[PBEsol] NbMo [Cmmm]: average DOS within approximately ±0.2 eV of the Fermi level = 0.632 states/eV per atom, mean Fermi velocity ⟨vF⟩ = 7.434 10⁵ m/s
[PBE] HfSi4V [#38], (010) surface plane, 5.4-Å-thick slab: work function φ = 4.56 eV
[PBEsol] Fe3Th [#166]: V/N = 15.1 Å³/atom [observed: volume 16.27 Å³/atom (diffraction)]
[PBEsol] O7Sc2SiTi [#8], (010) surface plane, 13.0-Å-thick slab: mean nearest-neighbour distance = 1.776 angstrom, extent of the slab's atomic coordinates along the surface normal = 12.02 angstrom, minimum interatomic distance = 1.626 angstrom